At the r2SCAN meta-GGA level, CuFeOS in P3m1, trigonal (remark: not the ground state) shows a net spin moment of 1.1 μB/atom.
According to DFT (PBEsol), Li3N in P6/mmm (+1% biaxial strain in the (0001) plane) (remark: doubtful) has a static k value of 11. Experiment gives unstrained Li3N (P6/mmm) a static permittivity of 10.5 (in the basal plane, infrared reflectivity).
At the PET-OMAD-S (machine-learned potential) level, wurtzite boron monophosphide shows a cell volume per atom of 12 Å³ per atom. As measured, BP (F-43m) has a volume of 11.68 Å³/atom (diffraction).
At the DFT (PBEsol) level, yttrium scandium gallium nitride (YScGaN3) in Imm2, orthorhombic (-3% biaxial strain in the (001) plane) shows a hole effective mass (harmonic mean over directions) of 0.472 m0, a strain energy per atom of 28.46 meV per atom and an average in-plane stress (σ_xx + σ_yy)/2 (tensile > 0) of -13.13 GPa.
At the DFT (PBE) level, Al2NP in P3m1, trigonal (-2% biaxial strain in the (11-20) plane) shows a computed band gap of 0.0 eV.
At the DFT (PBEsol) level, niobium titanium silicide (NbTi3Si8) in Pmm2, orthorhombic (-1% uniaxial strain along [100]) (remark: doubtful: the average over energy may be far from the value at the Fermi level itself, and can even change the other way) shows a DOS within ~0.4 eV of E_F of 0.326 states/eV per atom.
According to DFT-LDA, HfZrAs3Se in P4mm, tetragonal (+2% biaxial strain in the (110) plane) has a length of lattice vector a of 3.751 angstrom, a lattice parameter c of 8.065 angstrom, a density of 8.395 g/cc, a ⟨d_NN⟩ of 2.720 angstrom, a shortest Hf nearest-neighbour distance of 2.772 angstrom and a first-shell Hf bond distance (max.) of 2.863 angstrom.
At the r2SCAN meta-GGA level, Mo3Ir in Pm-3n (+0.75% biaxial strain in the (110) plane) shows a cell volume per atom of 16 Å³ per atom.
According to MEAM (force field), FeAl in Pm-3m (+1% biaxial strain in the (110) plane) has a cell volume per atom of 13 Å³ per atom. When unstrained FeAl (Pm-3m) is measured, the volume is 12.32 Å³/atom (diffraction).
According to DFT (PBEsol), 3R-calcium disilicide in R-3m, rhombohedral (+2.4% biaxial strain in the (0001) plane) has a lowest zone-center optical phonon frequency (negative if imaginary) of 164.3 cm-1.
At the r2SCAN0 level, Sc2InAlO6 in R3 (R3 order with 100% unlike pairs) (remark: doubtful: it includes the strain energy of another functional's geometry) shows an energy relative to the R3 ordering with 54% unlike pairs of 7.305 meV per atom.
According to revPBE, wurtzite indium monoantimonide has a cell volume per atom of 38 Å³ per atom. As measured, InSb (F-43m) has a volume of 33.85 Å³/atom (diffraction).
According to PBE+U, Gd2AgSiP in Cmc2_1, orthorhombic has a largest local spin magnetic moment μ_spin of 6.910 μ_B.
At the r2SCAN meta-GGA level, barium strontium titanium oxide (BaSr2Ti3O9) in P-3m1, trigonal (remark: without LO-TO splitting) shows a maximum zone-center phonon frequency (no LO-TO splitting) of 801 cm-1.
According to r2SCAN meta-GGA, Mn3Ta2O8 in C2/c has a net spin moment of 0.0 μB/atom.
According to r2SCAN meta-GGA, RuNiBi2 intermetallic in P-3m1, trigonal has a DOS within ~0.2 eV of E_F of 0.655 states/eV per atom.
According to RPBE, strontium zirconium carbide (SrZrC4) in C2/m, monoclinic (remark: doubtful: it includes the strain energy of another functional's geometry) has an enthalpy of formation of 0.0 eV/atom.
According to DFT (PBE), alpha-trigermanium tetranitride (-2% biaxial strain in the (10-10) plane) has a computed minimum vertical band gap of 2.496 eV.
At the r2SCAN meta-GGA level, Sc2O3 (scandium(III) oxide) in C2/m, monoclinic shows an enthalpy of formation of -3.8 eV/atom. Measurements on Sc2O3 (C-type (bcc), Ia-3) find a formation enthalpy of -1909 kJ/mol (298.15 K).
At the DFT-LDA level, VZrCN in R3m, rhombohedral (remark: doubtful: it includes the strain energy of another functional's geometry) shows an enthalpy of formation of -1.2 eV/atom.
According to HSE06@PBE, GaAl2N3 in Cmc21 (-2.4% biaxial strain in the (001) plane, other dimensions held) has a computed band gap of 5.0 eV. In experiments on GaAl2N3 (alloy, P63mc), the band gap is 4.87 eV (film, optical transmittance and reflectance).
According to r2SCAN meta-GGA, KScSTe in Pmm2, orthorhombic (remark: doubtful) has an electron effective mass m* of 2.20 m0.
At the SCAN level, AlSb (aluminium antimonide) (+2% biaxial strain in the (001) plane) shows a hole effective mass (harmonic mean over directions) of 0.173 m0, a strain energy per atom of 6.206 meV per atom and an average in-plane stress (σ_xx + σ_yy)/2 (tensile > 0) of 1.660 GPa. In experiments on unstrained AlSb (zincblende, F-43m), the hole mass is 0.4 m_e (300 K).
According to DFT (PBE), GeSiO4 in P21/c (-0.5% uniaxial strain along [100]) has a first-shell O bond distance (max.) of 1.911 angstrom and an average transverse strain of 0.128 %.
At the DFT (PBE) level, TiMo3Co8 intermetallic in P-4m2, tetragonal (+2% biaxial strain in the (001) plane) shows a DOS within ~0.4 eV of E_F of 1.587 states/eV per atom, a spin polarisation in the vicinity of the Fermi level of -14.80 % and a largest local spin magnetic moment μ_spin of 0.658 μ_B.
According to DFT (PBE), Cs2SnPbCl3Br3 in Pm, monoclinic (at 1.5 GPa) has a hole effective mass (harmonic mean over directions) of 0.186 m0.
At the SevenNet-l3i5 (machine-learned potential) level, Ta3Hf3C2N in P3, trigonal (remark: without LO-TO splitting) shows a maximum zone-center phonon frequency (no LO-TO splitting) of 495 cm-1.
At the DFT-LDA level, Zr5CuPb3 intermetallic in P6_3/mcm, hexagonal (at 2 GPa) shows a DOS within ~0.4 eV of E_F of 0.775 states/eV per atom.
According to AM05, V5B2Si T2 phase (+1% biaxial strain in the (001) plane) has a cell volume per atom of 11 Å³ per atom. Measurements on unstrained V5B2Si (I4/mcm) find a volume of 11.38 Å³/atom (diffraction).
At the DFT (PBEsol) level, Ba2OS in R-3m, rhombohedral (+2% biaxial strain in the (0001) plane) shows a computed band gap of 2.0 eV.
According to PET-MAD-S 1.6 (machine-learned potential), GeTa2C2Sn in P3m1, trigonal (remark: without LO-TO splitting) has a maximum zone-center phonon frequency (no LO-TO splitting) of 697 cm-1.
At the DFT (PBEsol) level, a two-dimensional crystal of Sb2SeTe2 (+1% uniaxial strain along a shortest lattice vector) shows a lowest zone-center optical phonon frequency (negative if imaginary) of 50.16 cm-1.